Relaxed structures from a DFT study of interstitial Co in In2O3 (Ia-3)

They can include metastable forms and reference structures, such as a clean host or a free molecule. Learned potentials proposed many of the starting structures, and made any amorphous part.

A periodic cell (CoIn32O48, charge +1, atomic moments summing to 2.1 μB), relaxed in r2SCAN:
81
Lattice="0 0 -10.1568 0 10.1568 0 10.1568 0 0" pbc="T T T"
O 3.655 1.341 -9.202
O 6.494 3.725 -9.218
O 1.459 6.408 -9.192
O 8.716 8.789 -9.143
O 9.195 1.44 -8.826
O 0.98 3.652 -8.819
O 6.113 6.521 -8.802
O 4.096 8.729 -8.838
O 1.356 9.203 -8.756
O 6.412 0.984 -8.744
O 3.755 4.121 -8.745
O 8.808 6.093 -8.714
In 5.06 2.535 -7.975
In 0.135 7.63 -7.954
In 2.889 0.012 -7.633
In 7.956 0.116 -7.604
In 7.299 4.945 -7.645
In 2.209 5.048 -7.614
Co 7.628 7.608 -7.625
In 0.037 2.526 -7.274
In 4.963 7.589 -7.294
O 1.342 0.941 -6.503
O 8.842 4.077 -6.504
O 3.741 6.015 -6.492
O 6.447 9.125 -6.534
O 4.118 1.409 -6.43
O 6.059 3.621 -6.423
O 1.002 6.489 -6.41
O 9.141 8.696 -6.447
O 6.538 6.428 -6.106
O 3.639 8.81 -6.056
O 8.76 1.336 -6.031
O 1.442 3.72 -6.046
In 2.545 2.177 -5.074
In 7.637 2.869 -5.064
In 0.017 5.062 -5.078
In 5.094 5.056 -5.089
In 2.552 7.259 -5.057
In 0.004 10.14 -5.072
In 5.073 10.144 -5.091
In 7.605 7.938 -4.96
O 6.506 1.325 -4.135
O 3.666 3.724 -4.123
O 8.746 6.394 -4.093
O 1.426 8.804 -4.116
O 4.138 6.489 -3.752
O 3.741 0.954 -3.663
O 0.971 1.412 -3.739
O 9.205 3.638 -3.737
O 6.432 4.099 -3.668
O 1.359 6.03 -3.654
O 6.032 8.742 -3.738
O 8.827 9.177 -3.636
In 5.077 2.528 -2.899
In 0.032 7.599 -2.887
In 2.195 0.001 -2.543
In 7.275 0.019 -2.55
In 7.978 5.041 -2.542
In 2.902 5.06 -2.549
In 0.02 2.534 -2.193
In 5.066 7.619 -2.206
O 6.427 6.04 -1.456
O 8.821 0.962 -1.424
O 6.048 1.423 -1.355
O 4.126 3.649 -1.353
O 1.356 4.108 -1.428
O 9.222 6.476 -1.354
O 3.739 9.188 -1.439
O 0.959 8.73 -1.34
O 1.431 1.337 -0.969
O 8.748 3.737 -0.957
O 3.672 6.415 -0.976
O 6.507 8.824 -0.998
In 7.649 7.279 -0.132
In 0.002 0.005 -0.003
In 5.08 -0.001 -0.014
In 7.617 2.192 -0.028
In 2.552 2.884 -0.018
In 0.024 5.074 0
In 5.093 5.078 -0.02
In 2.545 7.96 -0.034

A periodic cell (CoIn32O48, charge +2, atomic moments summing to 2.9 μB), relaxed in r2SCAN:
81
Lattice="0 0 -10.1568 0 10.1568 0 10.1568 0 0" pbc="T T T"
In 5.089 5.064 -10.127
In 5.047 10.127 -10.146
O 6.519 3.727 -9.174
O 1.394 6.395 -9.215
O 8.709 8.793 -9.192
O 3.546 1.351 -9.089
O 9.136 1.403 -8.836
O 1.053 3.546 -8.785
O 6.042 6.482 -8.8
O 4.095 8.694 -8.809
O 6.395 0.925 -8.748
O 8.822 6.005 -8.738
O 1.306 9.137 -8.74
O 3.7 3.997 -8.614
In 10.106 7.599 -7.964
In 5.238 2.5 -7.926
Co 2.529 2.53 -7.611
In 7.275 5.1 -7.595
In 2.21 5.238 -7.636
In 2.849 9.979 -7.585
In 7.941 10.118 -7.627
In 9.977 2.561 -7.295
In 5.11 7.618 -7.258
O 1.359 1.063 -6.607
O 8.821 4.137 -6.474
O 3.754 6.081 -6.482
O 6.394 9.213 -6.484
O 4.006 1.515 -6.437
O 6.08 3.658 -6.385
O 0.965 6.524 -6.413
O 9.175 8.736 -6.421
O 1.512 3.709 -6.132
O 8.697 1.334 -6.047
O 6.507 6.425 -6.029
O 3.667 8.823 -6.006
In 5.065 0.014 -5.05
In 0.013 5.092 -5.075
In 5.086 5.087 -5.053
In 7.606 7.967 -5.056
In 10.127 10.155 -5.095
In 7.619 2.884 -5.029
In 2.545 7.276 -5.042
In 2.503 2.216 -4.904
O 6.484 1.341 -4.097
O 3.658 3.756 -4.059
O 8.73 6.415 -4.114
O 1.404 8.825 -4.138
O 0.925 1.396 -3.749
O 9.212 3.658 -3.746
O 1.34 6.045 -3.656
O 4.11 6.508 -3.715
O 6.027 8.732 -3.727
O 8.803 9.192 -3.656
O 3.727 0.968 -3.62
O 6.424 4.111 -3.632
In 5.099 2.546 -2.864
In 10.131 7.613 -2.89
In 2.882 5.11 -2.521
In 7.966 5.086 -2.535
In 2.178 10.107 -2.544
In 7.251 10.132 -2.529
In 10.117 2.515 -2.201
In 5.086 7.605 -2.175
O 8.792 0.95 -1.432
O 1.333 4.093 -1.445
O 6.414 6.026 -1.409
O 3.72 9.173 -1.409
O 6.005 1.404 -1.319
O 4.134 3.666 -1.315
O 9.19 6.487 -1.338
O 0.95 8.71 -1.35
O 1.401 1.305 -1.006
O 8.733 3.721 -0.967
O 6.486 8.803 -0.951
O 3.657 6.393 -0.928
In 2.556 2.844 -0.161
In 7.598 2.178 -0.035
In 10.153 5.048 -0.015
In 7.611 7.251 -0.009
In 2.515 7.941 -0.023
In 10.13 10.13 -0.011

A periodic cell (CoIn32O48, charge +4, net moment 1 μB), relaxed in HSE06:
81
Lattice="0 0 -10.1568 0 10.1568 0 10.1568 0 0" pbc="T T T"
O 3.636 1.358 -9.192
O 6.509 3.817 -9.223
O 1.439 6.402 -9.186
O 8.4 8.715 -8.944
O 4.005 8.763 -8.878
O 6.374 1.074 -8.778
O 9.188 1.421 -8.832
O 0.981 3.668 -8.817
O 3.775 4.145 -8.767
O 6.308 6.834 -8.729
O 1.262 9.209 -8.742
O 8.733 6.291 -8.398
In 5.029 2.561 -7.97
In 0.241 7.602 -7.883
In 2.859 0.039 -7.647
In 7.886 0.222 -7.632
In 7.369 4.839 -7.617
In 2.238 5.023 -7.602
Co 7.627 7.609 -7.625
In 4.856 7.617 -7.366
In 0.069 2.5 -7.279
O 6.521 8.927 -6.85
O 1.322 0.916 -6.482
O 8.88 3.987 -6.47
O 3.835 6.01 -6.506
O 8.947 8.385 -6.519
O 4.117 1.393 -6.431
O 6.066 3.64 -6.417
O 1.093 6.455 -6.371
O 6.856 6.504 -6.306
O 1.462 3.704 -6.056
O 3.657 8.817 -6.063
O 8.746 1.244 -6.025
In 2.543 2.174 -5.068
In 5.051 4.983 -5.078
In 0.017 0.026 -5
In 7.65 2.841 -5.038
In 0.051 5.029 -5.044
In 2.579 7.264 -5.025
In 5.003 10.155 -5.05
In 7.635 7.869 -4.855
O 6.485 1.304 -4.161
O 3.656 3.71 -4.11
O 1.411 8.802 -4.113
O 8.781 6.356 -4.002
O 4.163 6.466 -3.773
O 6.027 8.727 -3.833
O 3.728 0.966 -3.654
O 0.983 1.422 -3.725
O 9.195 3.618 -3.719
O 6.433 4.097 -3.684
O 8.834 9.17 -3.655
O 1.376 6.04 -3.633
In 5.072 2.525 -2.902
In 0.056 7.586 -2.856
In 7.282 0.051 -2.576
In 2.905 5.053 -2.551
In 2.192 0.008 -2.541
In 7.972 5.01 -2.515
In 0.026 2.536 -2.189
In 5.04 7.632 -2.236
O 3.721 9.177 -1.458
O 8.82 0.963 -1.408
O 6.059 1.443 -1.373
O 4.114 3.639 -1.367
O 1.369 4.095 -1.438
O 6.419 6.048 -1.437
O 9.226 6.491 -1.259
O 0.933 8.752 -1.319
O 6.472 8.862 -1.09
O 1.441 1.351 -0.981
O 3.686 6.416 -0.979
O 8.769 3.757 -0.931
In 7.619 7.35 -0.238
In 7.604 2.221 -0.054
In 5.081 5.034 -0.092
In 2.518 7.954 -0.066
In 5.046 0.033 -0.048
In 0.045 0.077 -0.014
In 2.554 2.887 -0.023
In 0.095 5.062 -0.042

A periodic cell (CoIn32O48, charge +3), relaxed in HSE06:
81
Lattice="0 0 -10.1568 0 10.1568 0 10.1568 0 0" pbc="T T T"
O 3.641 1.359 -9.196
O 6.504 3.798 -9.219
O 1.441 6.407 -9.186
O 8.478 8.734 -8.99
O 4.026 8.758 -8.866
O 6.385 1.054 -8.773
O 9.188 1.425 -8.826
O 0.98 3.669 -8.813
O 3.77 4.144 -8.762
O 6.265 6.762 -8.747
O 1.283 9.204 -8.747
O 8.748 6.251 -8.472
In 5.04 2.556 -7.974
In 0.196 7.608 -7.903
In 2.867 0.028 -7.646
In 7.906 0.178 -7.625
In 7.349 4.884 -7.623
In 2.23 5.033 -7.603
Co 7.627 7.611 -7.626
In 0.057 2.506 -7.274
In 4.902 7.61 -7.345
O 6.504 8.972 -6.774
O 1.327 0.917 -6.487
O 8.869 4.008 -6.475
O 3.816 6.013 -6.501
O 8.989 8.46 -6.503
O 4.118 1.393 -6.436
O 6.066 3.639 -6.422
O 1.072 6.46 -6.383
O 6.782 6.489 -6.266
O 1.457 3.703 -6.052
O 3.655 8.811 -6.063
O 8.751 1.264 -6.029
In 2.545 2.17 -5.069
In 0.041 5.038 -5.053
In 5.078 5.012 -5.087
In 5.032 10.145 -5.078
In 0.007 -0.001 -5.029
In 7.649 2.848 -5.048
In 2.574 7.26 -5.037
In 7.628 7.889 -4.9
O 6.49 1.308 -4.159
O 3.667 3.715 -4.118
O 1.411 8.797 -4.114
O 8.776 6.367 -4.023
O 4.162 6.471 -3.768
O 6.032 8.732 -3.812
O 3.734 0.957 -3.665
O 0.975 1.411 -3.731
O 9.198 3.623 -3.718
O 6.438 4.099 -3.684
O 8.829 9.17 -3.653
O 1.376 6.037 -3.638
In 5.071 2.526 -2.905
In 0.046 7.586 -2.864
In 7.277 0.039 -2.571
In 2.189 0.007 -2.542
In 7.977 5.021 -2.521
In 2.908 5.053 -2.549
In 0.025 2.532 -2.186
In 5.051 7.631 -2.228
O 3.721 9.181 -1.453
O 8.815 0.962 -1.408
O 6.056 1.438 -1.373
O 4.122 3.649 -1.361
O 1.363 4.102 -1.428
O 6.425 6.048 -1.439
O 9.223 6.485 -1.28
O 0.934 8.746 -1.324
O 6.478 8.85 -1.069
O 1.429 1.344 -0.973
O 3.686 6.42 -0.978
O 8.764 3.753 -0.932
In 7.626 7.33 -0.193
In 5.09 5.061 -0.063
In 2.524 7.959 -0.055
In 0.015 0.046 -0.003
In 5.056 0.023 -0.038
In 7.605 2.213 -0.043
In 2.551 2.89 -0.023
In 0.067 5.072 -0.017

A periodic cell (CoIn32O48, charge +2, net moment 3 μB), relaxed in HSE06:
81
Lattice="0 0 -10.1568 0 10.1568 0 10.1568 0 0" pbc="T T T"
In 0.031 5.074 -10.145
O 3.654 1.348 -9.202
O 6.49 3.746 -9.222
O 1.456 6.413 -9.188
O 8.642 8.783 -9.104
O 6.408 1.007 -8.756
O 9.193 1.441 -8.822
O 0.984 3.662 -8.812
O 3.762 4.129 -8.753
O 6.151 6.596 -8.793
O 4.072 8.739 -8.844
O 1.336 9.209 -8.761
O 8.793 6.142 -8.627
In 5.048 2.538 -7.977
In 0.181 7.635 -7.944
In 2.881 0.022 -7.639
In 7.949 0.163 -7.604
In 7.305 4.899 -7.645
In 2.217 5.039 -7.61
Co 7.627 7.609 -7.625
In 0.05 2.522 -7.272
In 4.916 7.583 -7.305
O 6.462 9.075 -6.622
O 1.336 0.932 -6.496
O 8.846 4.054 -6.493
O 3.762 6.009 -6.488
O 9.103 8.623 -6.456
O 4.113 1.399 -6.436
O 6.062 3.62 -6.427
O 1.025 6.479 -6.404
O 6.612 6.435 -6.145
O 3.641 8.805 -6.06
O 8.764 1.316 -6.026
O 1.443 3.714 -6.047
In 2.546 2.174 -5.07
In 7.641 2.861 -5.055
In 5.106 5.047 -5.088
In 0.025 5.053 -5.068
In 0.006 10.13 -5.062
In 5.066 10.144 -5.103
In 2.557 7.256 -5.045
In 7.604 7.927 -4.914
O 6.499 1.315 -4.146
O 3.673 3.723 -4.123
O 8.758 6.389 -4.068
O 1.419 8.797 -4.109
O 4.147 6.481 -3.759
O 6.028 8.745 -3.763
O 3.741 0.954 -3.672
O 0.972 1.405 -3.738
O 9.203 3.635 -3.728
O 6.438 4.093 -3.674
O 1.365 6.033 -3.65
O 8.823 9.172 -3.638
In 5.071 2.527 -2.902
In 0.04 7.595 -2.876
In 7.275 0.031 -2.556
In 2.193 0.007 -2.543
In 7.979 5.03 -2.537
In 2.904 5.054 -2.549
In 0.026 2.534 -2.19
In 5.057 7.623 -2.216
O 6.431 6.046 -1.454
O 8.816 0.969 -1.418
O 6.051 1.426 -1.364
O 4.125 3.656 -1.354
O 1.356 4.108 -1.419
O 3.732 9.186 -1.442
O 9.226 6.473 -1.329
O 0.95 8.737 -1.333
O 1.424 1.339 -0.969
O 3.678 6.421 -0.983
O 6.496 8.829 -1.024
O 8.754 3.746 -0.946
In 7.65 7.292 -0.177
In 5.072 0.008 -0.023
In 10.148 0.014 -0.004
In 7.613 2.199 -0.037
In 2.551 2.887 -0.022
In 5.091 5.088 -0.029
In 2.541 7.962 -0.048

A periodic cell (CoIn32O48, charge +1, net moment 2 μB), relaxed in HSE06 with forces of up to 0.13 eV/Å left:
81
Lattice="0 0 -10.1568 0 10.1568 0 10.1568 0 0" pbc="T T T"
In 2.548 7.957 -10.152
O 3.607 1.334 -9.204
O 6.493 3.734 -9.194
O 1.415 6.418 -9.185
O 8.688 8.769 -9.186
Co 1.192 1.191 -8.971
O 9.205 1.403 -8.813
O 0.959 3.607 -8.828
O 3.736 4.115 -8.757
O 6.047 6.492 -8.821
O 4.124 8.724 -8.805
O 1.35 9.204 -8.759
O 6.419 0.978 -8.748
O 8.812 6.031 -8.741
In 5.069 2.539 -7.971
In 10.153 7.604 -7.96
In 7.958 0.01 -7.615
In 2.192 5.068 -7.624
In 7.257 5.078 -7.626
In 2.974 10.074 -7.543
In 5.098 7.595 -7.269
In 10.075 2.619 -7.189
O 1.335 0.958 -6.555
O 8.78 4.147 -6.469
O 3.731 6.037 -6.512
O 6.426 9.187 -6.507
O 4.116 1.405 -6.427
O 6.038 3.651 -6.432
O 0.969 6.492 -6.428
O 9.186 8.744 -6.441
O 6.498 6.417 -6.054
O 8.724 1.358 -6.039
O 1.406 3.736 -6.047
O 3.694 8.779 -6.015
In 2.54 2.191 -5.094
In 7.595 2.893 -5.065
In 5.074 5.073 -5.089
In 10.153 5.089 -5.068
In 2.538 7.256 -5.084
In 7.617 7.96 -5.092
In 0 10.152 -5.089
In 5.095 10.152 -5.073
O 6.492 1.341 -4.116
O 3.651 3.73 -4.125
O 8.723 6.417 -4.118
O 1.422 8.811 -4.131
O 3.735 0.968 -3.67
O 0.979 1.415 -3.744
O 9.188 3.655 -3.737
O 6.418 4.108 -3.665
O 1.342 6.046 -3.671
O 4.109 6.497 -3.745
O 6.045 8.723 -3.745
O 8.811 9.184 -3.665
In 5.079 2.537 -2.906
In 10.147 7.592 -2.93
In 2.894 5.097 -2.567
In 7.233 10.146 -2.571
In 2.203 10.152 -2.558
In 7.961 5.07 -2.546
In 0.011 2.548 -2.205
In 5.071 7.616 -2.202
O 8.77 0.977 -1.475
O 6.032 1.421 -1.351
O 4.148 3.694 -1.384
O 1.358 4.123 -1.439
O 6.418 6.044 -1.44
O 9.185 6.497 -1.352
O 0.977 8.687 -1.394
O 3.722 9.185 -1.419
O 1.404 1.349 -0.959
O 8.744 3.722 -0.977
O 3.656 6.425 -0.975
O 6.498 8.81 -0.978
In 9.935 9.934 -0.229
In 2.62 2.973 -0.088
In 7.605 2.202 -0.01
In 5.09 5.094 -0.01
In 10.152 5.073 -0.007
In 7.592 7.232 -0.016
In 5.074 10.155 -0.011

A periodic cell (CoIn32O48, charge +3, net moment 2 μB), relaxed in HSE06 with forces of up to 0.10 eV/Å left:
81
Lattice="0 0 -10.1568 0 10.1568 0 10.1568 0 0" pbc="T T T"
O 3.644 1.358 -9.187
O 6.492 3.776 -9.211
O 1.404 6.422 -9.18
O 8.561 8.773 -9.051
O 4.029 8.755 -8.858
O 6.39 1.039 -8.76
O 9.195 1.45 -8.827
O 0.97 3.681 -8.816
O 6.159 6.633 -8.796
O 3.751 4.138 -8.748
O 1.306 9.223 -8.746
O 8.695 6.311 -8.358
In 5.034 2.548 -7.969
In 0.208 7.661 -7.883
In 2.87 0.037 -7.633
In 7.946 0.201 -7.628
In 7.288 4.875 -7.606
In 2.208 5.039 -7.601
Co 7.617 7.616 -7.617
In 4.87 7.572 -7.351
In 0.044 2.528 -7.265
O 6.54 8.922 -6.876
O 1.326 0.939 -6.485
O 8.844 4.037 -6.474
O 3.772 6.01 -6.488
O 4.107 1.395 -6.418
O 6.039 3.626 -6.407
O 1.048 6.478 -6.375
O 9.075 8.6 -6.437
O 6.673 6.46 -6.183
O 3.674 8.811 -6.053
O 8.742 1.299 -6.023
O 1.434 3.718 -6.046
In 2.521 2.189 -5.055
In 5.083 5.04 -5.077
In 4.98 0.014 -5.023
In 7.635 2.855 -5.041
In 0.027 5.047 -5.045
In 2.559 7.263 -5.028
In 10.152 10.139 -5.048
In 7.633 7.896 -4.887
O 6.472 1.314 -4.15
O 3.662 3.729 -4.116
O 1.413 8.802 -4.101
O 8.768 6.377 -4.015
O 4.148 6.487 -3.76
O 6.025 8.743 -3.828
O 0.953 1.405 -3.733
O 9.187 3.633 -3.713
O 6.431 4.1 -3.673
O 3.707 0.987 -3.634
O 1.361 6.042 -3.626
O 8.817 9.169 -3.624
In 5.063 2.548 -2.887
In 0.041 7.593 -2.85
In 7.268 0.053 -2.565
In 2.168 0.015 -2.529
In 7.966 5.023 -2.512
In 2.91 5.061 -2.548
In 0.015 2.527 -2.19
In 5.037 7.64 -2.227
O 6.417 6.064 -1.454
O 3.716 9.191 -1.451
O 8.803 0.976 -1.404
O 6.048 1.443 -1.364
O 1.371 4.089 -1.443
O 4.125 3.671 -1.344
O 0.929 8.746 -1.317
O 9.21 6.489 -1.25
O 6.466 8.856 -1.063
O 1.415 1.347 -0.961
O 3.665 6.431 -0.976
O 8.762 3.763 -0.928
In 7.601 7.337 -0.19
In 0.098 5.062 -0.054
In 5.05 0.029 -0.032
In 10.151 0.036 0
In 7.6 2.221 -0.036
In 2.557 2.887 -0.022
In 5.082 5.093 -0.029
In 2.518 7.97 -0.05

A periodic cell (CoIn32O48, charge +4, net moment 1 μB), relaxed in DD-RSH-CAM with forces of up to 0.13 eV/Å left:
81
Lattice="0 0 -10.1568 0 10.1568 0 10.1568 0 0" pbc="T T T"
O 3.644 1.357 -9.19
O 6.504 3.811 -9.216
O 1.433 6.402 -9.193
O 8.423 8.718 -8.968
O 4.006 8.767 -8.866
O 6.386 1.073 -8.782
O 9.195 1.415 -8.832
O 0.985 3.672 -8.817
O 3.771 4.134 -8.77
O 6.285 6.812 -8.733
O 1.269 9.201 -8.747
O 8.736 6.268 -8.421
In 5.032 2.554 -7.97
In 0.241 7.594 -7.896
In 2.859 0.04 -7.643
In 7.899 0.222 -7.64
In 7.356 4.839 -7.609
In 2.238 5.021 -7.606
Co 7.628 7.609 -7.625
In 4.856 7.625 -7.353
In 0.066 2.507 -7.278
O 6.517 8.951 -6.827
O 1.327 0.928 -6.479
O 8.869 3.988 -6.466
O 3.83 6.017 -6.502
O 8.97 8.408 -6.516
O 4.113 1.389 -6.431
O 6.059 3.647 -6.417
O 1.092 6.451 -6.383
O 6.834 6.5 -6.283
O 1.454 3.704 -6.059
O 3.664 8.817 -6.056
O 8.75 1.25 -6.033
In 2.542 2.179 -5.068
In 5.04 4.979 -5.071
In 0.023 0.038 -4.996
In 4.998 0.006 -5.038
In 7.646 2.841 -5.037
In 0.048 5.031 -5.047
In 2.572 7.263 -5.029
In 7.643 7.881 -4.855
O 6.481 1.308 -4.149
O 3.659 3.705 -4.103
O 1.407 8.802 -4.109
O 8.785 6.368 -4.003
O 4.152 6.463 -3.768
O 6.035 8.731 -3.826
O 3.723 0.973 -3.657
O 0.99 1.419 -3.721
O 9.192 3.626 -3.719
O 6.433 4.094 -3.687
O 8.834 9.177 -3.662
O 1.375 6.043 -3.641
In 5.071 2.524 -2.897
In 0.058 7.59 -2.856
In 7.281 0.048 -2.569
In 2.9 5.053 -2.552
In 2.197 0.008 -2.54
In 7.973 5.013 -2.522
In 0.026 2.536 -2.195
In 5.039 7.627 -2.236
O 3.722 9.174 -1.451
O 8.82 0.968 -1.405
O 6.062 1.435 -1.372
O 4.106 3.642 -1.372
O 1.374 4.087 -1.435
O 6.42 6.041 -1.43
O 9.219 6.486 -1.266
O 0.945 8.755 -1.324
O 6.468 8.85 -1.089
O 1.438 1.355 -0.988
O 3.69 6.416 -0.983
O 8.773 3.753 -0.943
In 7.612 7.338 -0.238
In 7.609 2.22 -0.055
In 5.074 5.022 -0.097
In 0.099 5.056 -0.054
In 2.525 7.955 -0.063
In 5.049 0.03 -0.045
In 0.056 0.081 -0.021
In 2.555 2.882 -0.023

A periodic cell (CoIn32O48, charge +2, net moment 3 μB), relaxed in DD-RSH-CAM:
81
Lattice="0 0 -10.1568 0 10.1568 0 10.1568 0 0" pbc="T T T"
In 0.031 5.073 -10.149
O 3.66 1.351 -9.199
O 6.485 3.743 -9.217
O 1.45 6.416 -9.189
O 8.643 8.775 -9.102
O 6.415 1.01 -8.761
O 9.193 1.435 -8.818
O 0.986 3.67 -8.809
O 3.758 4.124 -8.758
O 6.153 6.595 -8.785
O 4.069 8.745 -8.838
O 1.338 9.203 -8.765
O 8.785 6.143 -8.63
In 5.049 2.535 -7.978
In 0.185 7.631 -7.949
In 2.881 0.023 -7.638
In 7.954 0.166 -7.606
In 7.3 4.895 -7.642
In 2.217 5.039 -7.611
Co 7.627 7.609 -7.625
In 0.049 2.525 -7.27
In 4.913 7.587 -7.3
O 6.469 9.075 -6.619
O 1.339 0.937 -6.491
O 8.839 4.051 -6.487
O 3.76 6.015 -6.484
O 9.102 8.623 -6.464
O 4.111 1.392 -6.44
O 6.061 3.626 -6.43
O 1.028 6.473 -6.411
O 6.612 6.443 -6.146
O 3.647 8.802 -6.06
O 8.769 1.319 -6.031
O 1.437 3.711 -6.05
In 2.546 2.175 -5.07
In 7.64 2.861 -5.054
In 5.103 5.048 -5.087
In 0.025 5.054 -5.069
In 0.007 10.133 -5.062
In 5.065 10.145 -5.1
In 2.554 7.255 -5.046
In 7.606 7.933 -4.91
O 6.495 1.319 -4.14
O 3.68 3.719 -4.119
O 8.764 6.397 -4.066
O 1.412 8.793 -4.108
O 4.142 6.476 -3.756
O 6.032 8.75 -3.759
O 3.736 0.958 -3.678
O 0.976 1.399 -3.734
O 9.2 3.641 -3.726
O 6.442 4.091 -3.681
O 1.368 6.035 -3.656
O 8.82 9.173 -3.643
In 5.072 2.528 -2.902
In 0.04 7.596 -2.877
In 7.273 0.03 -2.553
In 2.193 0.006 -2.544
In 7.981 5.031 -2.54
In 2.904 5.055 -2.549
In 0.025 2.533 -2.191
In 5.056 7.622 -2.216
O 8.812 0.97 -1.41
O 6.054 1.42 -1.366
O 4.121 3.662 -1.358
O 1.361 4.103 -1.414
O 6.434 6.045 -1.449
O 3.729 9.183 -1.436
O 9.222 6.468 -1.333
O 0.956 8.741 -1.336
O 1.417 1.343 -0.973
O 8.759 3.742 -0.952
O 3.685 6.424 -0.985
O 6.49 8.822 -1.026
In 7.648 7.286 -0.182
In 5.072 0.007 -0.023
In 10.151 0.014 -0.005
In 7.614 2.199 -0.037
In 2.551 2.886 -0.022
In 5.09 5.085 -0.03
In 2.543 7.963 -0.046

A periodic cell (CoIn32O48, charge +1, net moment 2 μB), relaxed in DD-RSH-CAM with forces of up to 0.23 eV/Å left:
81
Lattice="0 0 -10.1568 0 10.1568 0 10.1568 0 0" pbc="T T T"
In 2.545 7.958 -10.154
O 3.611 1.343 -9.198
O 6.487 3.729 -9.192
O 1.409 6.419 -9.185
O 8.701 8.766 -9.194
Co 1.205 1.204 -8.958
O 6.42 0.977 -8.754
O 9.201 1.396 -8.806
O 0.965 3.611 -8.819
O 3.732 4.114 -8.765
O 6.05 6.485 -8.818
O 4.122 8.73 -8.801
O 1.357 9.2 -8.766
O 8.807 6.032 -8.748
In 5.07 2.539 -7.972
In 10.154 7.602 -7.964
In 7.959 0.008 -7.617
In 2.191 5.069 -7.623
In 7.256 5.078 -7.625
In 2.978 10.072 -7.543
In 5.098 7.595 -7.27
In 10.073 2.62 -7.185
O 1.344 0.964 -6.551
O 8.776 4.142 -6.464
O 3.727 6.039 -6.505
O 6.431 9.184 -6.5
O 4.115 1.397 -6.431
O 6.04 3.658 -6.436
O 0.971 6.486 -6.433
O 9.185 8.749 -6.449
O 6.492 6.422 -6.057
O 8.731 1.361 -6.041
O 1.398 3.732 -6.048
O 3.699 8.775 -6.02
In 2.54 2.19 -5.093
In 7.595 2.892 -5.065
In 5.074 5.073 -5.089
In 10.152 5.09 -5.069
In 2.538 7.255 -5.085
In 7.617 7.962 -5.092
In 0 10.15 -5.092
In 5.094 10.152 -5.072
O 6.486 1.344 -4.112
O 3.658 3.726 -4.123
O 8.731 6.422 -4.117
O 1.415 8.806 -4.131
O 3.73 0.97 -3.676
O 0.978 1.408 -3.743
O 9.185 3.662 -3.732
O 6.423 4.105 -3.672
O 1.345 6.05 -3.678
O 4.106 6.49 -3.74
O 6.046 8.731 -3.74
O 8.806 9.181 -3.675
In 5.078 2.537 -2.907
In 10.146 7.593 -2.93
In 2.893 5.098 -2.568
In 7.233 10.145 -2.57
In 2.199 10.153 -2.56
In 7.963 5.07 -2.546
In 0.009 2.545 -2.204
In 5.071 7.617 -2.201
O 8.767 0.969 -1.461
O 6.032 1.414 -1.356
O 4.143 3.698 -1.387
O 1.362 4.121 -1.432
O 6.423 6.045 -1.432
O 9.182 6.487 -1.357
O 0.969 8.701 -1.396
O 3.714 9.184 -1.413
O 1.397 1.356 -0.962
O 8.75 3.713 -0.978
O 3.663 6.43 -0.978
O 6.488 8.805 -0.981
In 9.946 9.945 -0.217
In 2.62 2.977 -0.09
In 5.071 -0.001 -0.013
In 7.603 2.198 -0.009
In 5.091 5.093 -0.011
In 10.15 5.07 -0.006
In 7.593 7.232 -0.017

A periodic cell (CoIn32O48, charge +1, net moment 4 μB), relaxed in DD-RSH-CAM with forces of up to 0.13 eV/Å left:
81
Lattice="0 0 -10.1568 0 10.1568 0 10.1568 0 0" pbc="T T T"
O 3.516 1.343 -9.169
O 6.486 3.727 -9.191
O 1.41 6.425 -9.177
O 8.687 8.744 -9.186
Co 1.228 1.225 -8.938
O 6.426 0.985 -8.753
O 9.294 1.343 -8.829
O 0.994 3.516 -8.818
O 3.737 4.118 -8.773
O 6.056 6.483 -8.815
O 4.116 8.728 -8.791
O 1.336 9.293 -8.819
O 8.817 6.012 -8.747
In 5.066 2.544 -7.961
In 10.149 7.598 -7.961
In 7.963 0.001 -7.618
In 2.201 5.065 -7.618
In 7.251 5.078 -7.623
In 3.01 10.032 -7.502
In 5.111 7.584 -7.264
In 10.033 2.66 -7.154
O 1.345 0.993 -6.648
O 3.731 6.035 -6.505
O 9.195 8.758 -6.452
O 6.436 9.186 -6.5
O 4.119 1.389 -6.425
O 6.036 3.657 -6.432
O 8.76 4.164 -6.445
O 0.972 6.485 -6.436
O 6.497 6.422 -6.054
O 8.728 1.371 -6.048
O 1.39 3.737 -6.044
O 3.718 8.759 -5.998
In 0.001 0.001 -5.099
In 2.545 2.201 -5.098
In 7.585 2.898 -5.052
In 5.077 5.076 -5.086
In 10.153 5.099 -5.058
In 2.54 7.25 -5.085
In 7.62 7.964 -5.09
In 5.105 10.152 -5.064
O 1.416 8.817 -4.151
O 6.484 1.347 -4.108
O 3.658 3.73 -4.127
O 8.73 6.425 -4.117
O 3.727 0.971 -3.677
O 0.986 1.409 -3.737
O 9.187 3.663 -3.728
O 6.423 4.108 -3.667
O 1.348 6.055 -3.679
O 4.109 6.496 -3.74
O 6.046 8.729 -3.737
O 8.808 9.189 -3.674
In 5.078 2.539 -2.912
In 10.146 7.589 -2.946
In 2.899 5.11 -2.578
In 2.202 10.148 -2.566
In 7.216 10.145 -2.573
In 7.965 5.072 -2.543
In 0.002 2.544 -2.2
In 5.072 7.619 -2.197
O 8.744 0.977 -1.477
O 4.165 3.717 -1.403
O 1.372 4.114 -1.435
O 6.426 6.045 -1.433
O 9.19 6.489 -1.355
O 0.977 8.687 -1.419
O 3.71 9.194 -1.404
O 6.013 1.416 -1.346
O 8.759 3.71 -0.967
O 3.663 6.435 -0.976
O 6.489 8.807 -0.973
O 1.342 1.334 -0.867
In 9.871 9.871 -0.292
In 2.66 3.01 -0.13
In 5.065 0 -0.004
In 7.598 2.201 -0.014
In 0.002 5.064 -0.005
In 5.099 5.103 -0.011
In 7.59 7.216 -0.017
In 2.545 7.963 -0.004
